## PtCuSb2 (P-3m1)
WC results
DOS within ~0.2 eV of EF: 0.352 states/eV per atom
Fermi-surface average of vF: 7.754 10⁵ m/s

## 1T-titanium(IV) selenide (No. 164)
HSE06+D3(BJ) results
DOS within ~0.4 eV of EF: 0.179 states/eV per atom

## NiAs-type niobium(II) sulfide, +3% (10-10) biaxial strain
AM05 results
average volume per atom: 15.6 A^3/atom
experiment: unstrained NbS (P63/mmc): volume 15.42 Å³/atom (diffraction)

## AlF5Sn (No. 71)
HSE results
remark: without LO-TO splitting
top zone-centre optical mode: 604 cm⁻¹

## N2OZr2 (No. 139)
GGA-PBEsol results
average volume per atom: 17.5 A^3/atom

## Bi2Fe (No. 58)
MACE-MPA-0 (machine-learned potential) results
remark: doubtful: it relaxed to a cell whose proportions differ from the given one's by over 8%
modulus of rigidity (Hill average): 29.50 GPa
Hill-averaged Young's modulus: 74.74 GPa
Poisson's ratio (Voigt–Reuss–Hill average): 0.267
isotropic aggregate VP: 2.940 km/s
vt (polycrystal): 1.658 km/s
θD^el: 189.2 K

## ZrPt2Zn (P4/mmm)
HSE12s results
C13: 148.0 GPa
C33: 296.1 GPa
C44: 59.32 GPa
Poisson's ratio (Voigt–Reuss–Hill average): 0.345
isotropic aggregate VP: 4.422 km/s
vt (polycrystal): 2.153 km/s

## S3Se3Sn2Zr (No. 156)
LDA results
formation energy: -0.81 eV/atom

## HfLiNO (No. 59)
SevenNet-l3i5 (machine-learned potential) results
formation energy: -2.21 eV/atom

## IrNi3Zr2 (No. 166)
SevenNet-0 (machine-learned potential) results
average volume per atom: 14.7 A^3/atom

## Ni2In-type barium difluoride
PET-MAD-S 1.6 (machine-learned potential) results
ΔE vs. fluorite phase: 91.85 meV atom⁻¹

## Br4KPdRb (No. 47), +3.38% [001]/[100] shear strain
r²SCAN results
average distance from each atom to its closest neighbor: 2.737 Å
shortest Rb–neighbor distance in the first coordination shell: 3.476 Å
d_max from Rb to its first coordination shell: 3.548 Å

## HfLuZr2 (No. 65), with the lattice vectors of ScHfZr2
GGA-PBEsol results
resistivity ρ at 300 K: 39.3 μΩ cm

## Al2BiInP2 (No. 156), with the lattice vectors of InAl2P2Sb
LDA results
DOS within ~0.2 eV of EF: 0.225 states/eV per atom

## Mg3N2 (trimagnesium dinitride) (No. 194), -0.75% (0001) biaxial strain
SevenNet-0 (machine-learned potential) results
remark: without LO-TO splitting
top zone-centre optical mode: 629 cm⁻¹

## AuClRb2 (No. 63), -1.2% [010] uniaxial strain
HSE results
lowest optical phonon frequency at Γ (imaginary shown as negative): 24.60 cm⁻¹

## CdCu2S2Se2Sn (No. 5), +0.75% (001) biaxial strain
M06-2X results
calculated lowest direct bandgap: 3.650 eV

## C5MoTi4 (No. 87)
MS-PBEl results
remark: doubtful: it includes the strain energy of another functional's geometry
formation energy: -0.75 eV/atom

## Cu2Ga2SSe3 (C2)
GGA-PBEsol results
K0: 75 GPa

## NiAs-type magnesium monoxide
r²SCAN results
calculated bandgap: 3.89 eV
experiment: MgO (magnesia, Fm-3m): band gap 7.8 eV

## AlCuTi (No. 74)
HSE results
calculated bandgap: 0.00 eV

## P4SiSnZn2 (No. 82)
B3PW91 results
calculated bandgap: 2.43 eV

## In2CoNiSb2 (R3m)
PBEsol+DMFT results
maximum dynamically screened moment of a d shell in the paramagnetic state: 0.119 Bohr magnetons
max. d-shell μ_inst: 1.351 Bohr magnetons
quasiparticle mass enhancement: 1.235

## AgBHg2Se4 (No. 82)
GGA-PBEsol results
average volume per atom: 23.5 A^3/atom